Formula & Space group & System & experiment & Functional & Remark & Result \\
\hline
CaHfCd6 & P4/mmm, #123 & - & - & DFT (PBEsol) & - & DOS near E_F (about ±0.4 eV) 0.599 states/eV per atom \\
NbSe2 & R-3m, #166 & nanosheet, 1 layer & - & PBE+D3(BJ) & - & DOS near E_F (about ±0.2 eV) 0.691 states/eV per atom \\
Y4P2S3 & P-6m2, #187 & F dopant on a S site (F_S), 1 in 9 & - & DFT-LDA & - & calculated E_gap (HOMO-LUMO) 0.000 eV \\
ordered In0.5Al0.5P0.5As0.5(11-20) surface & R3m, #160 & 4.1 Å film & - & DFT (PBEsol) & - & mean nearest-neighbour distance 2.392 Å; vertical distance between the film's topmost and bottommost nuclei 2.864 Å; shortest interatomic contact 2.302 Å \\
Hf2ZrTiO8 & Pm & neutral O vacancy (next to 1 Hf and 2 Zr), 24-atom cell, from the pure elements & - & DFT (PBEsol) & - & E_form 5.91 eV \\
AgCuI2(11-20) surface & P3m1, #156 & 6.5 Å film & - & DFT (PBEsol) & - & electron affinity χ 3.43 eV \\
TiSi & - & (010)-oriented slab, about 10 Å thick & - & WC & - & calculated VBM–CBM gap 0.00 eV \\
ordered Sn0.0625Ge0.0625Si0.875 & P-42m, #111 & Al dopant on a Si site (Al_Si) (site 1 of 5), 1 in 28 & - & DFT (PBEsol) & doubtful: it includes the strain energy of another functional's geometry & ΔE_sub 0.74 eV \\
orthorhombic CrVO4(110) surface & - & 4.6 Å film & - & DFT (PBE) & doubtful: it includes the strain energy of another functional's geometry & surface energy 0.48 J/m² \\
Mo2S2SeTe & P3m1 & P substituting for Se, 1 in 4 & - & r2SCAN+D3(BJ) & - & ΔE_sub 1.12 eV \\
AuCu(100) surface & Pmmn, #59 & 4.2 Å film & - & MACE-MPA-0 (machine-learned potential) & - & surface energy 1.13 J/m² \\
WMo2(001) surface & Fmmm, #69 & 19.9 Å film & - & r2SCAN meta-GGA & - & work function 4.57 eV \\
zinc-blende BeS & - & - & - & optB88-vdW & doubtful & highest Γ-point phonon frequency of the simulation cell 794.0 cm^-1 \\
In2AlP2As & P3m1 & Ge substituting for As, 1 in 4 & - & r2SCANh & - & calculated E_gap (HOMO-LUMO) 0.000 eV \\
CdSb & Pbca, #61 & - & volume = 28.46 Å³/atom (diffraction) & PET-OMat-S (machine-learned potential) & - & mean atomic volume 30.2 Å^3/atom \\
PtInAl & I-4m2, #119 & under +3.6% of biaxial strain in the (001) plane & - & DFT (PBEsol) & - & DOS near E_F (about ±0.4 eV) 0.392 states/eV per atom \\
Zn3CdCl8 & R-3m & sheet, 2 layers & - & rev-vdW-DF2 & - & ionization potential (IP) 7.96 eV \\
ordered Cs0.75K0.25F & Pm-3m, #221 & - & - & DFT (PBEsol) & - & ε_∞ (isotropic average) 2.329; n_∞ (orientational average) 1.526; signed birefringence (n_ε − n_ω) 0.000 \\
β-LiAsSe2(010) surface & - & 13.5 Å film & - & PET-OMAD-S (machine-learned potential) & - & surface energy 0.22 J/m² \\
berndtite (SnS2) & P-3m1, #164 & Sb dopant on a Sn site (Sb_Sn), under -1.2% of biaxial strain in the (0001) plane, 1 in 9 & - & r2SCAN+D3(BJ) & doubtful & total spin moment per cell 0.482 μB; maximum atom-resolved spin moment 0.078 μB \\
VSnSSe3 & Cm, #8 & - & - & PBE+D3(BJ) & - & mean interlayer d-spacing 5.659 Å \\
hexagonal GaTe & - & nanosheet, 2 layers & GaTe (C2/m): ionisation energy = 4.95 eV & PBEsol+D3 & - & ionization potential (IP) 4.86 eV \\
Mg5ZnO6 & P31m, #157 & neutral Mg vacancy (V_Mg) (site 2 of 2), 36-atom cell & - & DFT (PBE) & - & total spin moment per cell 2 μB; maximum atom-resolved spin moment 0.215 μB \\
B11 TiCu & - & - & volume = 14.22 Å³/atom (diffraction) & EAM (force field) & - & mean atomic volume 14.8 Å^3/atom \\